{"compound": "C7H6Bi2", "space_group": "P2_1", "method": "GW (G0W0 from PBEsol)", "theoretical energy band gap [eV]": 2.39}
{"compound": "MgCd6S7", "space_group": "R3m", "method": "hybrid DFT (HSE06)", "theoretical energy band gap [eV]": 2.35}
{"compound": "LaC2", "space_group": "Fm-3m", "observed": "LaC2 (I4/mmm): band gap 0 eV (a metal, no gap)", "method": "hybrid DFT (HSE06)", "theoretical energy band gap [eV]": 0.00}
{"compound": "Pb2SnCdTe4", "space_group": "R-3m", "method": "hybrid DFT (HSE06)", "theoretical energy band gap [eV]": 0.55}